Computed values

Bi2AsS2 (space group #12) was studied in DFT (PBEsol), where its atomic volume equals 24.8 Å3/atom. Ga7N3As3Sb (space group #44) (+1% uniaxial strain along [100]) was studied in DFT (PBEsol), where its atomic volume equals 17.9 Å3/atom. ZrNbCu2Sn4 (space group Cm) was studied in r2SCAN meta-GGA, where its atomic volume equals 19.3 Å3/atom. Within non-SCC DFTB (tight binding), SiO2 (space group #182) is found to have an atomic volume of 14.7 Å3/atom. Measurements on SiO2 (P3121) find a volume of 12.58 Å³/atom (diffraction). Within r2SCAN meta-GGA, Sr2Ni6Sn (space group #12) (+1% uniaxial strain along [100]) is found to have an atomic volume of 16.8 Å3/atom. Ni4SiGe3 (space group #6) (+3% biaxial strain in the (010) plane) was studied in r2SCAN meta-GGA, where its atomic volume equals 13.1 Å3/atom. Nb3TiSi2Sn2 (space group #187) was studied in r2SCAN meta-GGA, where its atomic volume equals 19.1 Å3/atom. Cu2Ni3Sn2 (space group #12) (-0.75% biaxial strain in the (001) plane) was studied in PET-OMat-S (machine-learned potential), where its atomic volume equals 15.9 Å3/atom. Within MACE-MPA-0 (machine-learned potential), PdCoSn6 (space group R-3) is found to have an atomic volume of 23.9 Å3/atom. Within r2SCAN meta-GGA, Zr4Ti4CuAg3 (space group #8) (-1.5% biaxial strain in the (010) plane) is found to have an atomic volume of 18.5 Å3/atom. GaAl5P5As (space group #156) (-3.6% biaxial strain in the (0001) plane) was studied in r2SCAN meta-GGA, where its atomic volume equals 19.7 Å3/atom. Ag2TlInS4 (space group #82) was studied in PET-OMat-S (machine-learned potential), where its atomic volume equals 25.8 Å3/atom. cubic Laves phase NbCo2 was studied in r2SCAN meta-GGA, where its atomic volume equals 12.4 Å3/atom. As measured, it has a volume of 12.95 Å³/atom (diffraction). PtCu5 (space group #123) was studied in DFT (PBEsol), where its atomic volume equals 12.0 Å3/atom. ZrHg2Sb (space group #119) was studied in DFT-LDA, where its atomic volume equals 21.1 Å3/atom. Within r2SCAN meta-GGA, LaY2ScP4 (space group Cmmm) is found to have an atomic volume of 23.0 Å3/atom. Within PET-OMat-S (machine-learned potential), MnRh5Cu2 (space group #139) is found to have an atomic volume of 13.4 Å3/atom. Within PET-MAD-S 1.6 (machine-learned potential), Ti2ZnN (space group R-3m) (+0.8% uniaxial strain along [1-100]) is found to have an atomic volume of 12.9 Å3/atom. Within HSE06 hybrid DFT, BaFePtP2 (space group #22) (-1.5% uniaxial strain along [110]) is found to have an atomic volume of 20.3 Å3/atom. Within DFT (PBEsol), Sn3Ge3Se5Te (space group P4mm) is found to have an atomic volume of 24.8 Å3/atom. Fe5CoPd6 (space group #71) was studied in EAM (force field), where its atomic volume equals 13.3 Å3/atom. Within r2SCAN meta-GGA, KNaZn3O4 (space group Cm) is found to have an atomic volume of 13.4 Å3/atom. RhCo2Ru2Al5 (space group #123) was studied in r2SCAN meta-GGA, where its atomic volume equals 12.5 Å3/atom. RbLi3S2 (space group #12) (+2.25% biaxial strain in the (100) plane) was studied in r2SCAN meta-GGA, where its atomic volume equals 21.3 Å3/atom. HgZnSeTe (space group #31) (+1% uniaxial strain along [100]) was studied in r2SCAN meta-GGA, where its atomic volume equals 28.7 Å3/atom. Within r2SCAN meta-GGA, ZrPt2In (space group Fm-3m) is found to have an atomic volume of 18.1 Å3/atom. C6H4FN3 (space group Fdd2) was studied in r2SCAN+D3(BJ), where its atomic volume equals 10.5 Å3/atom. La4Ru4AlGa (space group #5) (-2.4% biaxial strain in the (100) plane) was studied in DFT (PBEsol), where its atomic volume equals 20.9 Å3/atom. TiCoAgAl (space group #119) was studied in DFT (PBEsol), where its atomic volume equals 14.1 Å3/atom. Within PET-MAD-S 1.6 (machine-learned potential), MgCd3Zn2S6 (space group #156) is found to have an atomic volume of 23.0 Å3/atom. Within DFT (PBEsol), La2Cu2S5 (space group #84) is found to have an atomic volume of 21.3 Å3/atom. Within r2SCAN+rVV10, GeSi2C3 (space group P3m1) is found to have an atomic volume of 11.7 Å3/atom.